When the (110) surface of La2PdGa [P4/mmm] (12.9 Å film) is calculated with r²SCAN+SOC, the vacuum work function is 2.75 eV.
We ran HISS on the (111) surface of vacancy-ordered double perovskite K2TiCl6 [No. 225] (16.9 Å thin film) (remark: doubtful: it includes the strain energy of another functional's geometry) and found that its E_surf is 0.05 J m-2.
When a neutral vacancy on the arsenic sublattice (site 8 of 8) in rhombohedral ordered Ga0.25Al0.75As [No. 160] (48-atom supercell) is calculated with GGA-PBEsol (remark: doubtful: the moment doesn't fit the electron count, so bands are partly filled on this k-mesh), the cell spin magnetic moment is 0.750 μ_B and the largest single-site spin moment (m_max) is 0.100 μ_B.
We ran r²SCAN+rVV10 on a neutral vacancy on the nickel sublattice (next to 4 Ga, 6 Ni and 2 Pt) in tetragonal PtNi5Ga2 [No. 139] (32-atom supercell) and found that its density of states within about 0.4 eV of the Fermi energy is 0.699 states/eV per atom, its degree of spin polarisation around EF is -49.76 %, its cell spin magnetic moment is 7.396 μ_B and its largest single-site spin moment (m_max) is 0.550 μ_B.
We ran GGA-PBEsol on a (001) thin film of FeRh2Al8 (ca. 11 Å thick, in the ordered crystal's own setting, outermost Al sites occupied by In) and found that its vacuum work function is 4.37 eV.
We ran HSE06+D3(BJ) on a 2D sheet of monoclinic NbMo2S2Se4 [No. 8] (1-layer slab) and found that its calculated band gap Eg is 0.00 eV.
We ran r²SCAN on a neutral vacancy on the titanium sublattice (next to 8 Ir, 2 Nb and 2 Ti) in orthorhombic Ti5NbIr6 [No. 71] (24-atom supercell) and found that its density of states within about 0.4 eV of the Fermi energy is 0.621 states/eV per atom.
We ran PBEsol+D3(BJ) on monoclinic LaLu3O6 [No. 8] (remark: doubtful: it includes the strain energy of another functional's geometry) and found that its heat of formation is -3.67 eV atom⁻¹.
When the (110) surface of cubic TaRhCoZn [No. 216] (6.4 Å thin film) is calculated with GGA-PBEsol, the total magnetic moment per atom is 0.00 μB per atom.
We ran rVV10 on Cs2LiAgBr4 [P4mm] and found that its harmonic mean of the directional hole effective masses is 1.054 m_e.
We ran LDA on the (0001) surface of Ca4Ag2Ga [R-3m] (8.3 Å film) and found that its calculated band gap Eg is 0.00 eV.
We ran HSE on iodine on the selenium site (site 5 of 5) in triclinic Hg6SSe5 [No. 1] (1/10 substitution) and found that its calculated ε(lowest unoccupied) − ε(highest occupied) is 0.000 eV.
We ran PET-OMat-S+D3(BJ) (machine-learned potential) on hexagonal ordered InSe0.5S0.5 [No. 186] and found that its frequency of the lowest Γ-point optical mode (negative values denote imaginary frequencies) is 13.22 1/cm.
We ran HSE on As substituting for P (site 5 of 5) in InGa2B2P5 [R3m] (1 in 15) (remark: doubtful: it includes the strain energy of another functional's geometry) and found that its energy of substitution is 0.60 eV.
As measured, Ba2In2O5 (Ima2) has an optical gap of 2.94 eV (at an unstated temperature, by diffuse reflectance spectroscopy, on a polycrystal). We ran r²SCAN on Si substituting for In (6-fold site) in Ba2In2O5 [Ima2] (1 in 8) and found that its calculated largest gap near EF is 0.974 eV and its calculated ε(lowest unoccupied) − ε(highest occupied) is 0.000 eV.
We ran SOGGA on L12 TaCo3 [No. 221] and found that its density of states within about 0.4 eV of the Fermi energy is 1.080 states/eV per atom.
When Au substituting for Pt in TiCo2Pt [P4/mmm] (12.5% Au) is calculated with r²SCAN, the density of states within about 0.4 eV of the Fermi energy is 0.513 states/eV per atom, the degree of spin polarisation around EF is -80.29 %, the cell spin magnetic moment is 13.62 μ_B and the largest single-site spin moment (m_max) is 1.379 μ_B.
We ran PET-OMat-S (machine-learned potential) on tetragonal Ca3Pd2Ag [No. 123] (remark: without LO-TO splitting) and found that its maximum zone-center phonon frequency (no LO-TO splitting) is 216 1/cm.
We ran r²SCAN on cubic CaMnF6 [No. 225] and found that its heat of formation is -3.28 eV atom⁻¹.
When the (11-20) surface of hexagonal SrCuAs [No. 194] (6.3 Å thin film) is calculated with WC, the electron affinity (EA) is 3.21 eV.
When the (100) surface of tetragonal NiIn3 [No. 136] (6.8 Å thin film) is calculated with r²SCAN, the E_surf is 0.84 J m-2.
We ran r²SCAN on a neutral vacancy on the selenium sublattice (next to 1 Sn and 2 Ti) in a sheet of TiSn2Pt2Se10 (30-atom supercell) and found that its distance between the outermost atomic planes is 3.576 Å, its mean outward displacement of first-shell atoms from the defect site is 0.370 Å and its maximum host-atom displacement is 0.535 Å.
When the (100) surface of monoclinic AlB2P2As [No. 5] (15.4 Å thin film) is calculated with HSE, the ionization potential (IP) is 5.30 eV.
We ran r²SCAN on a neutral vacancy on the hydrogen sublattice (14-fold site) in tetragonal EuMg2H6 [No. 123] (36-atom supercell) and found that its largest single-site spin moment (m_max) is 6.796 μ_B.
When iridium on the vanadium site (site 1 of 2) in monoclinic InVO4 [No. 12] (1/4 substitution) is calculated with GGA-PBEsol, the cell spin magnetic moment is 2 μ_B.
When W substituting for Zr in HfZrAl4 [F-43m] (1 in 4) is calculated with LAK (remark: doubtful: it includes the strain energy of another functional's geometry), the energy of substitution is 2.31 eV.
We ran r²SCAN on RbKMg2Sb2 [P4mm] and found that its compression modulus is 23 GPa.
We ran r²SCAN on the (100) surface of tetragonal Ti2Ru [No. 139] (7.6 Å thin film) and found that its calculated band gap Eg is 0.00 eV.
When C substituting for N (site 3 of 4) in Ga3Al3N4P2 [P3m1] (1 in 12) is calculated with optPBE-vdW, the density of states within about 0.4 eV of the Fermi energy is 0.060 states/eV per atom.
We ran GGA-PBEsol on Au substituting for Zn (site 2 of 2) in ScZn2BiO6 [R3] (1 in 8) and found that its cell spin magnetic moment is 1.074 μ_B and its largest single-site spin moment (m_max) is 0.479 μ_B.
When selenium on the iodine site (site 1 of 2) in orthorhombic CsCrI3 [No. 60] (1/24 substitution) is calculated with HSE, the calculated ε(lowest unoccupied) − ε(highest occupied) is 0.529 eV, the cell spin magnetic moment is 31 μ_B and the largest single-site spin moment (m_max) is 3.797 μ_B.
When a neutral vacancy on the lanthanum sublattice in hexagonal LaPtSb [No. 186] (24-atom supercell) is calculated with LDA, the density of states within about 0.4 eV of the Fermi energy is 0.516 states/eV per atom.